Simulation summary

| formula | symmetry | observed | theory | remark | result |
|---|---|---|---|---|---|
| szomolnokite (FeSO4·H2O) | - | - | vdW-DF3-opt2 | - | spin moment of Fe 3.32 μB |
| chalcopyrite AgFeSe2 | I-42d, No. 122 | - | rev-vdW-DF2 | - | spin moment of Fe 3.02 μB |
| cubic FeV2O4 | Fd-3m, No. 227 | ordered moment 0.85 μB (spinel, for V) | PBE0 | - | spin moment of Fe 3.37 μB; spin moment of V 1.56 μB |
| ε-iron monosilicide | P213, No. 198 | - | vdW-DF2 | - | spin moment of Fe 0.00 μB |
| L12 FeNi3 | Pm-3m, No. 221 | ordered moment 3 μB (for Fe, ordered alloy, approximate value, neutron scattering), ordered moment 0.62 μB (Cu3Au type, for Ni, ordered state) | PBE | - | spin moment of Fe 2.92 μB; spin moment of Ni 0.69 μB |
| ferberite (iron(II) tungstate) | - | ordered moment 4.75 μB (for Fe, 30 K, neutron powder diffraction) | MS2 | - | spin moment of Fe 0.00 μB |
| monoclinic iron thiophosphate (FePS3) | C2/m, No. 12 | ordered moment 4.52 μB (monoclinic layered, single crystal, for Fe, 2 K, single-crystal neutron diffraction) | vdW-DF3-opt2 | - | spin moment of Fe 0.00 μB |
| olivine lithium ferrophosphate | - | ordered moment 3.93 μB (olivine, single crystal, for Fe, 10 K, single-crystal neutron diffraction) | r2SCAN+D4 | - | spin moment of Fe 3.39 μB |
| cubic Fe2CoGa | F-43m, No. 216 | - | r2SCAN+D3 | - | spin moment of Fe 2.77 μB; spin moment of Co 1.52 μB |
| orthoferrite SmFeO3 | Pnma | ordered moment 3.692 μB (single crystal, for Fe, single-crystal neutron diffraction at 300 K) | r2SCAN0 | 4f moments left out | spin moment of Fe 4.05 μB |
| orthorhombic lanthanum orthoferrite | - | ordered moment 4.6 μB (orthorhombic perovskite, for Fe) | AM05 | - | spin moment of Fe 2.41 μB |
| strontium hexaferrite (SrFe12O19) | - | - | PBEsol | - | spin moment of Fe 3.06 μB; spin moment of O 0.10 μB |
| monoclinic bismuth iron molybdate (Bi3FeMo2O12) | C2/c, No. 15 | - | r2SCAN+rVV10 | - | spin moment of Fe 3.74 μB |
| roaldite (tetrairon mononitride) | - | ordered moment 3 μB (perovskite type, for Fe, Fe(e) site) | r2SCANh | - | spin moment of Fe 3.21 μB |
| β-iron monoboride | - | ordered moment 1.1 μB (for Fe, 4 K, magnetisation) | HSEsol | - | spin moment of Fe 2.87 μB |
| Fe3Al2Si3O12 | Ia-3d | - | PBEsol | - | spin moment of Fe 3.44 μB |